orthorhombic ZrNiSi2 (space group Pmn21) was studied in PBE, where its DOS within ~0.2 eV of EF equals 0.291 states/eV per atom.

As (space group Cmce) (-1.5% uniaxial strain along [001]) was studied in LDA (VWN), where its DOS within ~0.2 eV of EF equals 0.100 states/eV per atom.

Within r2SCAN+rVV10, tetragonal Ni6SiTe2 (space group I4mm) is found to have a DOS within ~0.2 eV of EF of 0.556 states/eV per atom.

hexagonal Cd2Na (space group P63/mmc) (at p = 6 GPa) was studied in r2SCAN, where its DOS within ~0.2 eV of EF equals 0.281 states/eV per atom.

Within optB86b-vdW, trigonal NbReS2Se2 (space group P3m1) is found to have a DOS within ~0.2 eV of EF of 0.761 states/eV per atom, a spin polarization around the Fermi energy of 5.59 % and a largest on-site spin moment of 0.154 Bohr magnetons.

Within PBE, Ni4HfZrSi4 (space group Cmmm) is found to have a DOS within ~0.2 eV of EF of 0.539 states/eV per atom.

orthorhombic ordered Ba0.5Sr0.5Ga2 (space group Pmmm) (using the BaCaGa4 cell parameters) was studied in PBE, where its DOS within ~0.2 eV of EF equals 0.516 states/eV per atom.

D022 TiAl3 (space group I4/mmm) was studied in rSCAN, where its DOS within ~0.2 eV of EF equals 0.411 states/eV per atom and its average Fermi velocity equals 4.925 10⁵ m/s.

NiPt (space group P-6m2) was studied in r2SCAN, where its DOS within ~0.2 eV of EF equals 1.152 states/eV per atom, its average Fermi velocity equals 3.029 10⁵ m/s, its spin polarization around the Fermi energy equals -69.80 % and its largest on-site spin moment equals 0.902 Bohr magnetons. When Ni0.5Pt0.5 (alloy, Fm-3m) is measured, the ordered moment is 0.28 μB (for Ni, magnetic diffuse neutron scattering).

IrMoO5 (space group Amm2) (-0.8% biaxial strain in the (001) plane) was studied in PBE, where its DOS within ~0.2 eV of EF equals 0.274 states/eV per atom, its strain energy equals 2.812 meV atom⁻¹ and its average in-plane stress (σxx + σyy)/2 (tensile > 0) equals -4.367 GPa.

trigonal Al2NP (space group P-3m1) was studied in LDA, where its DOS within ~0.2 eV of EF equals 0.293 states/eV per atom and its average Fermi velocity equals 10.19 10⁵ m/s.

Within AM05, tetragonal Sr2ZrRuO6 (space group I4/m) (+3.6% [100] uniaxial strain, lateral dimensions fixed) is found to have a DOS within ~0.2 eV of EF of 0.288 states/eV per atom, a spin polarization around the Fermi energy of -79.68 % and a largest on-site spin moment of 1.302 Bohr magnetons.

WMo3 (space group P2/m) was studied in PBEsol, where its DOS within ~0.2 eV of EF equals 0.568 states/eV per atom and its average Fermi velocity equals 7.177 10⁵ m/s.

Within r2SCAN, a 2D sheet of NbWS2Te2 (strained +0.5% along both in-plane axes) is found to have a DOS within ~0.2 eV of EF of 0.548 states/eV per atom.

Within PBE, trigonal Sn2ZnSe3 (space group P-3m1) (remark: doubtful) is found to have a DOS within ~0.2 eV of EF of 0.057 states/eV per atom.

hexagonal Cu3Ge (space group P-6m2) was studied in LAK, where its DOS within ~0.2 eV of EF equals 0.266 states/eV per atom and its average Fermi velocity equals 10.36 10⁵ m/s.